Simulation summary

compound, space group, case, functional, remark, result, measured
"Si-polar (111) surface of zinc-blende SiC with a mixed monolayer (⅓ OLi, ⅔ H) under an applied strain of −0.5%", -, -, DFT-PBEsol, -, ΔE of the grafting reaction -0.597 eV per site, -
Ge1 Pb1 S2, P2_1/m, -, rev-vdW-DF2, -, computed energy band gap 0.60 eV, -
GaAlPSe, R3m, -, optB86b-vdW, -, net spin moment 0.00 μB/atom, -
alpha-ThNi2P2, -, -, DFT-r2SCAN, -, crystallographic density Dx 8.62 g/cm3; decomposition energy (negative if stable) -56 meV per atom; E_coh 5.52 eV atom⁻¹; DOS at the Fermi level 0.48 per eV per atom, -
ScZrSb, I4/mmm, -, r2SCAN+rVV10, -, volume per atom 22.8 A^3/atom, -
"(111)-oriented germanium with a mixed monolayer (⅓ As, ⅔ CF3) under an applied strain of +3%", -, -, DFT-PBEsol, -, ΔE of the grafting reaction 0.492 eV per site, -
Mg2ZrNi2, I4/mmm, -, DFT-r2SCAN, -, net spin moment 0.00 μB/atom, -
Cu1 Ge1 P2, I-42d, -, DFT-r2SCAN, -, crystallographic density Dx 4.43 g/cm3; decomposition energy (negative if stable) 60 meV per atom; E_coh 3.72 eV atom⁻¹; DOS at the Fermi level 0.54 per eV per atom, -
ordered AuI0.5Cl0.5, Cmme, -, DFT-HSE06, -, computed energy band gap 2.33 eV, -
B2 Co2 Dy1 Ru1, Cmmm, -, DFT-r2SCAN, -, volume per atom 11.5 A^3/atom, -
yttrium thiophosphate, P-1, -, r2SCAN+rVV10, -, E_form -1.22 eV atom⁻¹, -
(010) Ga1 In1 S2 Se1 surface, Cmc2_1, -, r2SCAN+rVV10, -, VBM depth below vacuum (semi-local functional) 6.41 eV; electron affinity (semilocal DFT) 4.73 eV, -
Cs2Ru3Rh3P5, Imm2, -, r2SCAN+rVV10, -, volume per atom 20.2 A^3/atom, -
L12 TiPd3, Pm-3m, -, r2SCAN+rVV10, -, volume per atom 14.6 A^3/atom, volume = 13.94 Å³/atom (diffraction)
potassium tin tribromide, R-3, -, r2SCAN+rVV10, -, self-trapping energy EST of a hole 0.78 eV; hole polaron level depth (ε_pol − E_VBM) 1.97 eV, -
In1 La1 Si1, Imma, -, DFT-r2SCAN, -, crystallographic density Dx 6.16 g/cm3; decomposition energy (negative if stable) 24 meV per atom; E_coh 4.34 eV atom⁻¹; DOS at the Fermi level 0.26 per eV per atom, -
F7 O8 Sc5 Sn4, C2/m, -, r2SCAN+rVV10, -, net spin moment 0.00 μB/atom, -
As5 Cs3 O9, P31m, Ge-on-As substitution (Ge_As), "r2SCAN, against HSE06's band edges", -, donor level below the CBM 2.05 eV; acceptor level position above Ev 2.41 eV; distance of the deepest charge transition level from the closer band edge 2.05 eV, -
(103) Ba1 Ga4 surface, I4/mmm, -, DFT-PBE, -, workfunction 3.63 eV, -
Ce1 Cu1 Ni4, P-6m2, -, DFT-r2SCAN, -, crystallographic density Dx 8.91 g/cm3; decomposition energy (negative if stable) 23 meV per atom; E_coh 4.66 eV atom⁻¹; DOS at the Fermi level 1.04 per eV per atom, -
Ag1 Cl6 Cs2 Rh1, Fm-3m, -, DFT-HSE06, -, "computed smallest direct band-gap energy Eg,dir 2.28 eV", -
Mg1 O6 Te1 Zr1, P321, neutral O-site vacancy (V_O), DFT-r2SCAN, -, change in net magnetic moment per vacancy 0.00 μB, -
"AlN incorporating 30% GaN and 10^15.5 zinc atoms per cm³, grown at 800 °C with anion share 1 under a hydrogen pressure of 10^0 bar and subsequently heat-treated at 800 °C", -, -, VASP (PBEsol with hybrid band edges), "hydrogen from H2 or its compound with the anion, whichever gives it the lower chemical potential", acceptor depth 1.25 eV, -
Cs1 Pt2, Cmmm, -, DFT-PBE, -, volume per atom 31.1 A^3/atom, -